As measured, IrO2 (P42/mnm) has a band gap of 0 eV (rutile, metallic, no gap). According to vdW-DF, rutile IrO2 has a calculated bandgap of 0.0 eV.

According to DFT-PBEsol, ZnAl2O4 spinel (Fd-3m) (+1% uniaxial strain along [110]) has an electron effective mass m* of 0.34 m₀.

At the DFT (r2SCAN) level, tetragonal SrIr2Si2 (I4/mmm) (-3% uniaxial strain along [100]) shows a lattice constant c of 10.58 Å, a crystallographic density Dx of 9.907 g/cm3, an average nearest-neighbour interatomic distance of 2.536 Å, a min. Ir–1NN distance of 2.364 Å, a longest Ir bond length in the first coordination shell of 2.414 Å and a mean transverse normal strain of 0.984 %.

At the mBEEF level, Ag3POS3 (Cm) shows a hole effective mass (harmonic mean over directions) of 0.783 m₀.

At the r2SCANh level, Ruddlesden-Popper Ba2SnO4 (I4/mmm) (+2% uniaxial strain along [110], other dimensions held) shows a calculated minimum direct band gap of 4.505 eV and a median energy of optical excitations of 9.904 eV.

According to DFT (r2SCAN), α-quartz GeO2 (P3121) (-0.75% uniaxial strain along [1-100]) has an electron effective mass m* of 0.41 m₀.

According to DFT (r2SCAN), orthorhombic Zr6AlCrO2 (Amm2) (at 8 GPa) has an a-axis length of 8.701 Å, a b-axis lattice constant of 3.296 Å, a lattice constant c of 11.19 Å, a crystallographic density Dx of 6.811 g/cm3, an average nearest-neighbour interatomic distance of 2.358 Å and a min. Zr–1NN distance of 2.246 Å.

As measured, Au3Cu (Pm-3m) has a volume of 15.76 Å³/atom (diffraction). At the DFT (r2SCAN) level, tetragonal Au3Cu (I4/mmm) shows a volume per atom of 16 Å³/atom.

According to hybrid DFT (HSE06), tetragonal Rb3RhO4 (I4/mmm) (-3% uniaxial strain along [100], other dimensions held) has a calculated bandgap of 1.1 eV.

At the r2SCAN+rVV10 level, monoclinic PtZrSe3Te (Pm) shows a crystallographic density Dx of 7.374 g/cm3, an average nearest-neighbour interatomic distance of 2.586 Å, an a-axis length of 6.162 Å, a b-axis lattice constant of 3.792 Å, a lattice constant c of 6.272 Å and a cell angle beta (conventional cell) of 90.52 degrees.

According to vdW-DF, monoclinic InZnI3 (C2/m) (remark: doubtful: it includes the strain energy of another functional's geometry) has a formation energy from the elements of -0.9 eV/atom.

According to hybrid DFT (HSE06), trigonal Y3P2Bi (P-3m1) (remark: doubtful: it includes the strain energy of another functional's geometry) has a formation energy from the elements of -1.6 eV/atom.

According to DFT-PBEsol, a sheet of SnZnSe2 (+3.6% biaxial strain in its plane) has a calculated bandgap of 0.9 eV.

According to DFT-PBEsol, tetragonal ordered Sn0.5Ge1.5Pb3 (I-4m2) has a formation energy from the elements of 0.3 eV/atom.

At the DFT (r2SCAN) level, Rh3Cu2 (R-3m) shows a second-order elastic constant C33 of 377.4 GPa, a second-order elastic constant C44 of 89.70 GPa, a Poisson's ratio from the Hill-averaged bulk and shear moduli of 0.297, a longitudinal acoustic velocity (polycrystalline average) of 5.734 km/s, an aggregate shear-wave velocity VS of 3.083 km/s and a Debye characteristic temperature from elastic data of 436.0 K.

According to hybrid DFT (HSE06), orthorhombic Fr9Bi2Sb (Immm) has a calculated minimum direct band gap of 0.460 eV.